Computed values

## Pb6Hg2S3Se5 [Pm]
PET-OMAD-S (machine-learned potential) results
shear modulus (VRH average): 16.34 GPa
polycrystalline Young's modulus (Hill): 42.09 GPa
Poisson's ratio (Voigt–Reuss–Hill average): 0.288
longitudinal acoustic velocity (polycrystalline average): 2.589 km s⁻¹
transverse acoustic velocity v<sub>T</sub> in polycrystalline form: 1.412 km s⁻¹
θ<sub>D</sub> from elastic constants: 156.2 K

## rock-salt InN [Fm-3m], on the lattice of ScN
GGA-PBE results
shear modulus (VRH average): 141.1 GPa
polycrystalline Young's modulus (Hill): 365.0 GPa
single-crystal elastic constant C11: 500.1 GPa
single-crystal elastic constant C12: 191.6 GPa
single-crystal elastic constant C44: 132.9 GPa

## MnV [Pm-3m]
PET-OMat-S (machine-learned potential) results
shear modulus (VRH average): 115.3 GPa
polycrystalline Young's modulus (Hill): 294.7 GPa
single-crystal elastic constant C11: 441.1 GPa
single-crystal elastic constant C12: 111.8 GPa
single-crystal elastic constant C44: 90.50 GPa
Poisson's ratio (Voigt–Reuss–Hill average): 0.278

## cubic perovskite CaO<sub>3</sub>Sn
MACE-MPA-0 (machine-learned potential) results
shear modulus (VRH average): 83.09 GPa
polycrystalline Young's modulus (Hill): 210.4 GPa
single-crystal elastic constant C11: 288.9 GPa
single-crystal elastic constant C12: 80.49 GPa
single-crystal elastic constant C44: 71.38 GPa
expt.: CaO3Sn (Pnma): shear modulus = 88 GPa (powder, ultrasonic interferometry)